First-principles data

1. orthorhombic V$_2$CN (Amm2): r2SCAN meta-GGA density of states within about 0.4 eV of the Fermi energy 0.418 states/eV per atom
2. CrAu4 (C2/m), +1.5% biaxial strain in the (001) plane: vdW-DF-C09 density of states within about 0.4 eV of the Fermi energy 0.447 states/eV per atom, maximum site-projected spin moment 3.548 μ_B; vs lab value: unstrained CrAu4 (Au4X structure, I4/m): ordered moment 3.2 μB (for Cr, literature magnetic measurement)
3. Cr4Pd (Fmmm): DFT (PBEsol) density of states within about 0.4 eV of the Fermi energy 1.022 states/eV per atom, maximum phonon frequency at Γ (simulation cell) 341.8 1/cm
4. monoclinic Pd$_2$AuCu$_2$ (C2/m): HSE06 hybrid DFT density of states within about 0.4 eV of the Fermi energy 0.226 states/eV per atom
5. orthorhombic WCrO$_4$ (Immm): MGGAC (remark: doubtful: the cell's symmetry or starting geometry may have kept it from a lower structure) density of states within about 0.4 eV of the Fermi energy 0.194 states/eV per atom
6. CoNiGa2Ge2 (P-4m2): r2SCAN meta-GGA density of states within about 0.4 eV of the Fermi energy 0.543 states/eV per atom, maximum phonon frequency at Γ (simulation cell) 272.0 1/cm, formation energy referenced to the P4/nmm phases of CoGaGe and NiGaGe 29.14 meV/atom
7. monoclinic TiZn$_5$ (P2/m): DFT (PBEsol) density of states within about 0.4 eV of the Fermi energy 0.454 states/eV per atom, maximum phonon frequency at Γ (simulation cell) 271.8 1/cm
8. WNi3 (R-3m): r2SCAN meta-GGA density of states within about 0.4 eV of the Fermi energy 1.135 states/eV per atom, degree of spin polarisation around E$_F$ 50.95 %, maximum phonon frequency at Γ (simulation cell) 247.8 1/cm, maximum site-projected spin moment 0.724 μ_B
9. monoclinic CuPb$_2$As$_3$ (Cc): r²SCAN+SOC density of states within about 0.4 eV of the Fermi energy 0.212 states/eV per atom
10. tetragonal Ni$_7$PdSi$_4$ (I-42m): r2SCAN meta-GGA density of states within about 0.4 eV of the Fermi energy 0.462 states/eV per atom, isotropic shear modulus μ (Hill approximation) 59.14 GPa, Young's modulus (Voigt–Reuss–Hill average) 160.2 GPa, elastic stiffness c11 278.8 GPa, elastic stiffness c12 108.4 GPa, elastic stiffness c13 164.8 GPa
11. hexagonal PdNiP (P-62m): r2SCAN meta-GGA density of states within about 0.4 eV of the Fermi energy 0.511 states/eV per atom
12. ZrMoCN (P31m): r2SCAN meta-GGA density of states within about 0.4 eV of the Fermi energy 0.439 states/eV per atom
13. hexagonal NiSn (P6$_3$/mmc): DFT (PBEsol) density of states within about 0.4 eV of the Fermi energy 0.509 states/eV per atom
14. tetragonal BaFeRhP$_2$ (I-4m2): optPBE-vdW density of states within about 0.4 eV of the Fermi energy 0.539 states/eV per atom
15. orthorhombic ZrPtGa$_2$ (Cmcm): HISS density of states within about 0.4 eV of the Fermi energy 0.290 states/eV per atom
16. orthorhombic MoCo (Pmma): rVV10 density of states within about 0.4 eV of the Fermi energy 1.069 states/eV per atom
17. tetragonal Ru$_2$ZrGe (P4/mmm): rev-vdW-DF2 density of states within about 0.4 eV of the Fermi energy 0.269 states/eV per atom
18. cubic W$_2$ZnO$_4$ (Fd-3m): r2SCAN meta-GGA density of states within about 0.4 eV of the Fermi energy 0.383 states/eV per atom
19. FeRuIr6 (Cmmm): HSE06 hybrid DFT (remark: not the ground state) density of states within about 0.4 eV of the Fermi energy 0.574 states/eV per atom, degree of spin polarisation around E$_F$ -2.07 %, maximum site-projected spin moment 3.649 μ_B
20. monoclinic FeTaTe$_3$ (P2$_1$/m): r²SCAN+D3(BJ)+SOC density of states within about 0.4 eV of the Fermi energy 0.500 states/eV per atom, maximum site-projected spin moment 2.693 μ_B, maximum absolute local orbital moment 0.099 μ_B
21. tetragonal W$_4$GeSi$_7$ (P4mm): HSE06 hybrid DFT density of states within about 0.4 eV of the Fermi energy 0.072 states/eV per atom
22. cubic Ni$_4$Sn$_5$Ge$_3$ (P-43m), uniaxial strain ∥ [001]: +0.8%: r2SCAN meta-GGA (remark: doubtful) density of states within about 0.4 eV of the Fermi energy 0.342 states/eV per atom
23. rhombohedral PdAl (R-3m): HSE06 hybrid DFT density of states within about 0.4 eV of the Fermi energy 0.266 states/eV per atom, maximum phonon frequency at Γ (simulation cell) 271.8 1/cm
24. Ru4NiPd3P4 (P-43m): r²SCAN+rVV10 (remark: doubtful) density of states within about 0.4 eV of the Fermi energy 0.496 states/eV per atom